r2SCAN meta-GGA gives FeGa2Se4 (P-42m) a calculated energy band gap of 0.61 eV. HSE06 hybrid DFT predicts that Na2Pb3S4 (R-3m) has a calculated energy band gap of 1.50 eV. HSE06 hybrid DFT predicts that Zr15TaO32 (I222) has a calculated energy band gap of 1.41 eV. HSE06 hybrid DFT predicts that inverse perovskite Ba3SiO has a calculated energy band gap of 0.67 eV. Measurements on it find a band gap of 0.62 eV (orthorhombic inverse perovskite, ceramic, 300 K, diffuse reflectance).